1. LaPd2Al in No. 166: SCAN+rVV10 density of states within about 0.2 eV of the Fermi energy 0.528 states/eV per atom, mean magnitude of the group velocity on the Fermi surface 5.561 10⁵ m/s
2. AuPd in Pmmn, on the lattice of AuCu: vdW-DF3-opt1 density of states within about 0.2 eV of the Fermi energy 0.777 states/eV per atom, mean magnitude of the group velocity on the Fermi surface 4.006 10⁵ m/s
3. TiRh4Zn2Ga in No. 123: r2SCAN+D3(BJ) density of states within about 0.2 eV of the Fermi energy 0.198 states/eV per atom
4. Ca3Ag2Si in P4/mmm: DFT-r2SCAN density of states within about 0.2 eV of the Fermi energy 0.460 states/eV per atom, free-carrier plasma energy averaged over all directions 5.449 eV, intraband plasma frequency ωp (E ∥ ab) 6.081 eV, intraband plasma frequency ωp (E ∥ c) 3.890 eV, directionally averaged resistivity–mean free path product 13.27 10⁻¹⁶ Ω m², basal-plane ρλ 10.37 10⁻¹⁶ Ω m²
5. Pt2Cu2Al in No. 139: MS0 density of states within about 0.2 eV of the Fermi energy 0.221 states/eV per atom
6. SrRuO3 in I4/mcm, +1% biaxial strain in the (110) plane: WC density of states within about 0.2 eV of the Fermi energy 0.522 states/eV per atom, spin polarization P close to the Fermi level -15.62 %, maximum local spin moment 1.071 Bohr magnetons [expt.: SrRuO3 (Pnma): ordered moment = 1.4 μB (for Ru, at a low temperature, by neutron diffraction, on a powder)]
7. ScMo5 in No. 12: r2SCAN+SOC density of states within about 0.2 eV of the Fermi energy 0.656 states/eV per atom
8. NbRh5 in No. 65, (001)-plane biaxial strain: +2.4%, cell clamped out of plane: HISS density of states within about 0.2 eV of the Fermi energy 0.451 states/eV per atom, strain-induced change in total energy 31.03 meV/atom, half-trace of the in-plane stress tensor (compression negative) 13.98 GPa
9. YCu2Al in R-3m: optB88-vdW density of states within about 0.2 eV of the Fermi energy 0.403 states/eV per atom, mean magnitude of the group velocity on the Fermi surface 6.101 10⁵ m/s
10. Ta2ZnAl in No. 139: SOGGA density of states within about 0.2 eV of the Fermi energy 0.510 states/eV per atom, free-carrier plasma energy averaged over all directions 5.557 eV, intraband plasma frequency ωp (E ∥ ab) 6.060 eV, intraband plasma frequency ωp (E ∥ c) 4.382 eV, directionally averaged resistivity–mean free path product 10.46 10⁻¹⁶ Ω m², basal-plane ρλ 9.275 10⁻¹⁶ Ω m²
11. NiCuAl in No. 74, keeping the TiCuAl lattice: DFT-r2SCAN density of states within about 0.2 eV of the Fermi energy 0.506 states/eV per atom
12. ZrMoSe3Te in No. 156, +1% isotropic strain within the (0001) plane: GW (G0W0 from PBE) density of states within about 0.2 eV of the Fermi energy 0.297 states/eV per atom
13. ScCo2B2 in No. 70: DFT-PBEsol (remark: doubtful: it relaxed to a cell whose proportions differ from the given one's by over 8%) density of states within about 0.2 eV of the Fermi energy 0.569 states/eV per atom
14. TiNbPt6 in No. 123: r2SCAN+SOC density of states within about 0.2 eV of the Fermi energy 1.033 states/eV per atom
15. ordered Sc3Si0.5Ge0.5C in No. 225, +1.6% isotropic strain within the (001) plane: DFT-HSE06 density of states within about 0.2 eV of the Fermi energy 0.401 states/eV per atom, strain-induced change in total energy 7.872 meV/atom, half-trace of the in-plane stress tensor (compression negative) 4.379 GPa
16. LaPd2 in No. 227: DFT-r2SCAN density of states within about 0.2 eV of the Fermi energy 0.464 states/eV per atom